layered hexagonal (held flat) Al0.67Sc0.33N with Mg on 2.08% of the cation sites and Ti on 2.08% of the cation sites (stress-free, one quasi-random Al30Sc16TiMgN48 cell) was studied in DFT (PBEsol) (remark: not checked against measurements), where its a lattice parameter equals 3.443 Å and its lattice constant c equals 4.273 Å.

H2 Li2 Pt1 [No. 71] (lattice constants ordered as a < b < c) was studied in r2SCAN meta-GGA, where its unit-cell parameter a equals 3.025 Å, its unit-cell parameter b equals 3.233 Å and its lattice parameter c equals 10.056 Å.

rock-salt MgO with 4 Be for Mg in 16 formula units (one quasi-random cell, (111) film at +2% biaxial strain, space group P1, pseudocubic axes a ≤ b ≤ c) was studied in r2SCAN+rVV10 (remark: not checked against measurements; for one orientation of the dopants), where its unit cell parameter a equals 4.189 Å, its unit cell parameter b equals 4.203 Å, its lattice parameter c equals 4.223 Å, its V/f.u. equals 18.55 Å³ and its largest cell-angle deviation Δθ_max from 90° equals 2.5 degrees.

Within HSE06 hybrid DFT, Cd-substituted polar orthorhombic Hf₀.₅Zr₀.₅O₂ with Cd on 6.25% of cation sites and 3.12% of the O sites vacant to compensate it (zero stress, one Hf₁₅Zr₁₅Cd₂O₆₂ special quasirandom structure (SQS)) (remark: not checked against measurements) is found to have an a lattice parameter of 5.258 Å, a b-axis lattice parameter of 5.046 Å and a lattice constant c of 5.110 Å.

orthorhombic (oIII, Pca2_1) Hf₀.₅Zr₀.₅O₂ with 3.12% of its oxygen sites left vacant without charge compensation (zero stress, one Hf₁₆Zr₁₆O₆₂ special quasirandom structure (SQS)) was studied in r2SCAN+rVV10 (remark: not checked against measurements), where its a lattice parameter equals 5.247 Å, its b-axis lattice parameter equals 5.041 Å and its lattice constant c equals 5.044 Å.

Ba1 P1 Pt1 [No. 198] was studied in r2SCAN meta-GGA, where its unit-cell parameter a equals 6.569 Å. In the lab, Ba1 P1 Pt1 (P213) shows a = 6.533 Å (SrSi2-type derivative).

anatase-phase TiO₂ with 1 Sc substituted for Ti and 1 H inserted interstitially in a cell of 16 formula units (most stable configuration found, fully relaxed, Pm symmetry, ideal anatase axes, a ≤ b) was studied in DFT (PBEsol) (remark: not checked against measurements), where its unit cell parameter a equals 3.780 Å, its unit cell parameter b equals 3.789 Å, its lattice parameter c equals 9.613 Å, its V/f.u. equals 34.42 Å³ and its largest cell-angle deviation Δθ_max from 90° equals 0.2 degrees.

Within DFT-LDA, r-TiO₂ (rutile phase) ((110) film at -0.5% biaxial strain, space group Cmmm, the ideal rutile cell's axes a ≤ b) (remark: not checked against measurements) is found to have a unit cell parameter a of 4.544 Å, a unit cell parameter b of 4.544 Å, a lattice parameter c of 2.904 Å, a V/f.u. of 29.99 Å³ and a largest cell-angle deviation Δθ_max from 90° of 0.4 degrees.

Mg-Hf codoped zincblende GaN with 25% and 25% of the cations replaced, respectively (zero stress, one Ga₂₄Mg₁₂Hf₁₂N₄₈ special quasirandom structure (SQS)) was studied in DFT (PBEsol) (remark: not checked against measurements), where its a lattice parameter equals 4.658 Å.

Within RPBE, WSi2 [I4/mmm] (C11b structure, under a constant hydrostatic tension of 2 GPa) is found to have a unit-cell parameter a of 3.252 Å and a lattice parameter c of 7.912 Å. In experiments on WSi2 (tetragonal, I4/mmm) at ambient pressure, a = 3.212, c = 7.88 Å.

GaN:Ti with compensating cation vacancies, layered hexagonal with the layers fixed flat, cation-site fractions 12.5% Ti and 4.17% vacant (zero stress, one Ga₄₀Ti₆N₄₈ special quasirandom structure (SQS)) was studied in DFT-LDA (remark: not checked against measurements), where its a lattice parameter equals 3.299 Å and its lattice constant c equals 4.572 Å.

Within HSE06 hybrid DFT, Y-substituted polar orthorhombic HfO₂ with Y on 12.5% of cation sites and 3.12% of the O sites vacant to compensate it (zero stress, one Hf₂₈Y₄O₆₂ special quasirandom structure (SQS)) (remark: not checked against measurements) is found to have an a lattice parameter of 5.257 Å, a b-axis lattice parameter of 5.072 Å and a lattice constant c of 5.122 Å.

Ge2 Ir2 La1 [No. 129] was studied in r2SCAN meta-GGA, where its unit-cell parameter a equals 4.291 Å and its lattice parameter c equals 10.158 Å. In experiments on it, a = 4.273, c = 10.134 Å (CaBe2Ge2 type).

AlN in the NaCl (B1) structure containing 33.3% yttrium on the metal sites (zero stress, one Al₃₂Y₁₆N₄₈ special quasirandom structure (SQS)) was studied in DFT-LDA (remark: not checked against measurements), where its a lattice parameter equals 4.388 Å.

Zn-Nb codoped zincblende GaN with 16.7% and 8.33% of the cations replaced, respectively (zero stress, one Ga₃₆Zn₈Nb₄N₄₈ special quasirandom structure (SQS)) was studied in DFT (PBEsol) (remark: not checked against measurements), where its a lattice parameter equals 4.542 Å.

Within RPBE, titanium(III) nitride [No. 225] (held under 4 GPa hydrostatic compression) is found to have a unit-cell parameter a of 4.251 Å. As measured, TiN (cubic, Fm-3m) at ambient pressure has a = 4.242 Å.

AlN in the NaCl (B1) structure containing 41.7% indium on the metal sites (zero stress, one Al₂₈In₂₀N₄₈ special quasirandom structure (SQS)) was studied in r2SCAN+rVV10 (remark: not checked against measurements), where its a lattice parameter equals 4.343 Å.

Sc-doped layered hexagonal AlN (50% of cation sites, layers held flat) (in-plane cell vectors of the wurtzite phase's (0001) plane scaled by -2% biaxial strain, one special quasi-random Al₂₄Sc₂₄N₄₈ cell) was studied in r2SCAN meta-GGA (remark: not checked against measurements), where its a lattice parameter equals 3.309 Å and its lattice constant c equals 4.568 Å.

Within r2SCAN meta-GGA, L12 TiRh₃ is found to have a unit-cell parameter a of 3.8211 Å. As measured, it has a = 3.822 Å (diffraction).

Within DFT (PBEsol), rutile TiO₂ codoped with 1 Sc_Ti and 1 F_O per 8 f.u. (energetically preferred among the configurations studied, free of stress, space group No. 44 (Imm2), a ≤ b (ideal rutile host axes)) (remark: not checked against measurements) is found to have a unit cell parameter a of 4.620 Å, a unit cell parameter b of 4.620 Å, a lattice parameter c of 2.983 Å, a V/f.u. of 31.83 Å³ and a largest cell-angle deviation Δθ_max from 90° of 1.4 degrees.

polar orthorhombic (Pca21) HfO2 with Ni on 9.38% of the cation sites and compensating vacancies on 4.69% of the O sites (stress-free, one quasi-random Hf29Ni3O61 cell) was studied in r2SCAN+rVV10 (remark: not checked against measurements), where its a lattice parameter equals 5.195 Å, its b-axis lattice parameter equals 5.011 Å and its lattice constant c equals 5.044 Å.

Zn,O-codoped wurtzite AlN with 8.33% of the cation sites occupied by Zn and 8.33% of the anion sites by O (zero stress, one Al₄₄Zn₄N₄₄O₄ special quasirandom structure (SQS)) was studied in HSE06 hybrid DFT (remark: not checked against measurements), where its a lattice parameter equals 3.115 Å and its lattice constant c equals 4.988 Å.

Ge2 La1 Rh1 [No. 63] (c < a < b setting) was studied in r2SCAN meta-GGA, where its unit-cell parameter a equals 4.402 Å, its unit-cell parameter b equals 17.262 Å and its lattice parameter c equals 4.357 Å.

Within RPBE, NiAs-type rhodium monotelluride is found to have a unit-cell parameter a of 4.089 Å and a lattice parameter c of 5.740 Å. Experiment gives it a = 3.99, c = 5.66 Å (NiAs type, X-ray diffraction).

Within r2SCAN meta-GGA, LuNi2Al3 [P6/mmm] is found to have a unit-cell parameter a of 8.865 Å and a lattice parameter c of 4.029 Å. Experimentally, it has a = 9, c = 4.032 Å (HoNi2.6Ga2.4 type).

Within DFT (PBEsol), a (110)-oriented TiO₂/SnO₂ superlattice in the rutile structure (1/3 cation monolayers per period, unstressed, Pm symmetry, axes as in the undistorted rutile cell, a ≤ b) (remark: not checked against measurements) is found to have a unit cell parameter a of 4.743 Å, a unit cell parameter b of 4.743 Å, a lattice parameter c of 3.152 Å, a V/f.u. of 35.45 Å³ and a largest cell-angle deviation Δθ_max from 90° of 0.6 degrees.

Within DFT-LDA, TiO₂ in the anatase structure with Ti-site substitution of 1 Sn per 8 f.u. ((001)-oriented film under +2% biaxial strain, space group P4̄2m, axes of the ideal anatase cell with a ≤ b) (remark: not checked against measurements) is found to have a unit cell parameter a of 3.833 Å, a unit cell parameter b of 3.833 Å, a lattice parameter c of 9.403 Å and a V/f.u. of 34.54 Å³.

Within DFT-LDA, a TiO₂/HfO₂ superlattice (anatase structure, (001) orientation) (2/2 periodicity in cation planes, stress-free P21/m structure, ideal anatase frame with a ≤ b) (remark: not checked against measurements) is found to have a unit cell parameter a of 3.823 Å, a unit cell parameter b of 3.869 Å, a lattice parameter c of 9.981 Å, a V/f.u. of 36.87 Å³ and a largest cell-angle deviation Δθ_max from 90° of 2.5 degrees.

wurtzite Al₀.₇₅Sc₀.₂₅N doped with Hf (6.25% of cation sites), charge-compensated by cation vacancies (2.08% of cation sites) ((0001) layer biaxially strained by +1%, one Al₃₂Sc₁₂Hf₃N₄₈ quasirandom cell, no configurational averaging) was studied in r2SCAN meta-GGA (remark: not checked against measurements), where its a lattice parameter equals 3.309 Å and its lattice constant c equals 4.884 Å.

a (110)-oriented TiO₂/ZrO₂ superlattice in the rutile structure (1 and 1 cation planes in turn, stress-free, space group Pc, the ideal rutile cell's axes a ≤ b) was studied in DFT-LDA (remark: not checked against measurements), where its unit cell parameter a equals 4.711 Å, its unit cell parameter b equals 4.711 Å, its lattice parameter c equals 3.102 Å, its V/f.u. equals 34.41 Å³ and its largest cell-angle deviation Δθ_max from 90° equals 1.3 degrees.

Within DFT (PBEsol), rutile-phase TiO₂ containing 2 Ga in place of Ti and 1 vacant O site per 8 formula units (lowest-energy configuration found, (110) film epitaxially strained to SnO₂, space group P1, axes of the ideal rutile cell with a ≤ b) (remark: not checked against measurements; for one orientation of the dopants) is found to have a unit cell parameter a of 4.550 Å, a unit cell parameter b of 4.589 Å, a lattice parameter c of 3.212 Å, a V/f.u. of 33.48 Å³ and a largest cell-angle deviation Δθ_max from 90° of 3.0 degrees.

a superlattice of alternating (110) layers of perovskite SrTiO₃ and CaTiO₃ (repeated bilayers of 1 and 1 cation planes, free of stress, P42mc symmetry, pseudocubic axes chosen so that a ≤ b) was studied in DFT-LDA (remark: not checked against measurements), where its unit cell parameter a equals 3.804 Å, its unit cell parameter b equals 3.804 Å, its lattice parameter c equals 3.851 Å, its V/f.u. equals 55.72 Å³ and its mean interoctahedral B–X–B bond angle equals 158.5 degrees.